At the r²SCAN level, SrPd3Li2 (P6/mmm, #191) shows a ΔHf of -0.54 eV atom⁻¹.
According to GGA-PBEsol, SrCaHf2O6 (P4/mmm) has an electron effective mass of 0.48 m₀.
At the r²SCAN level, Ga5P2AsSb2 (R3m, #160) shows a density ρ of 5.023 g/cm³, a mean NN distance of 2.453 angstrom, a cell length a of 4.084 angstrom, a unit-cell edge length c of 100.1 angstrom and an average Ga-site bond length (4 nearest neighbors) of 2.504 angstrom.
According to GGA-PBEsol, CoPd5Si3 (I-4m2, #119) has a K0 of 187 GPa.
According to Stillinger-Weber (force field), zinc-blende CdTe (F-43m) (+4.5% shear strain between [001] and [110]) has a strain energy of 3.854 meV/atom and a shear stress of 0.796 GPa.
According to HSE06+D3, GeI3 (R-3, #148) (at 2 GPa) has a computed band-gap energy of 2.52 eV.
At the PET-MAD-S 1.6 (machine-learned potential) level, CoAuCuBi3 (P-3m1, #164) (at 3 GPa) shows a volume of 21.0 Å3/atom.
When unstrained MnPd5P (anti-CeCoIn5-type tetragonal, P4/mmm) is measured, the saturation moment per atom is 0.5714 μB (powder, 2 K, isothermal magnetization). At the GGA-PBEsol level, MnPd5P (P4/mmm) (on the lattice of MnNi5P) shows a total magnetic moment per atom of 0.60 μB/atom.
At the r²SCAN+rVV10 level, Ru2O2I3Br (C2, #5) shows a computed band-gap energy of 0.00 eV.
According to optB86b-vdW, Co6PtGe4 (P3m1, #156) has a total magnetic moment per atom of 0.33 μB/atom.
At the PBEsol+DMFT level, Hf3Ni (I4/mmm) shows a largest long-lived d-shell local moment in the paramagnetic state of 0.079 μ_B, a maximum short-time (τ = 0) d-shell moment of 1.066 μ_B and a mass enhancement factor of 1.074.
According to HSE, La3NiN3 (P4/mmm) has a second-order elastic constant C33 of 272.2 GPa, a second-order elastic constant C44 of 38.76 GPa, a Poisson's ratio (Voigt–Reuss–Hill average) of 0.298, a longitudinal sound velocity vl (polycrystalline) of 5.412 km s⁻¹, a shear sound speed (polycrystalline) of 2.904 km s⁻¹ and a Debye temperature (elastic) of 372.3 K.